{"formula": "Li₂TaSbN₄", "sg": "C2/m", "xc": "PET-OMAD-S (machine-learned potential)", "volume per atom [Å^3/atom]": 11}
{"formula": "ordered InAs₀.₂₅P₀.₇₅", "sg": "P4̄3m", "xc": "GFN1-xTB (tight binding)", "volume per atom [Å^3/atom]": 27}
{"formula": "Li₂Sb₂Se₃S", "sg": "P1", "xc": "PET-OMat-S (machine-learned potential)", "volume per atom [Å^3/atom]": 24}
{"formula": "Cu (copper)", "experiment": "volume 11.81 Å³/atom (diffraction)", "xc": "EAM (force field)", "volume per atom [Å^3/atom]": 12}
{"formula": "Sc₂TiSiO₇", "sg": "Cm", "xc": "rigid-ion Morse (force field)", "volume per atom [Å^3/atom]": 12}
{"formula": "ordered CdS₀.₂Te₀.₈", "sg": "R3m", "xc": "Stillinger-Weber (force field)", "volume per atom [Å^3/atom]": 32}
{"formula": "Cu₂ZnPbS₄", "sg": "I4̄", "xc": "DFT-PBE", "volume per atom [Å^3/atom]": 21}
{"formula": "ordered Sc₀.₆In₀.₄N", "sg": "I4/mmm", "xc": "PET-MAD-S 1.6 (machine-learned potential)", "volume per atom [Å^3/atom]": 12}
{"formula": "TiVSi₄", "sg": "Amm2", "xc": "DFT (LDA)", "volume per atom [Å^3/atom]": 13}
{"formula": "In₃AlGa₂N₆", "sg": "P31m", "xc": "GFN1-xTB (tight binding)", "volume per atom [Å^3/atom]": 15}
{"formula": "Ag₂In₂Se₃S", "sg": "C2", "xc": "SevenNet-0 (machine-learned potential)", "volume per atom [Å^3/atom]": 28}
{"formula": "Na₄IrO₄", "sg": "I4/m", "xc": "MACE-MPA-0+D3(BJ) (machine-learned potential)", "volume per atom [Å^3/atom]": 13}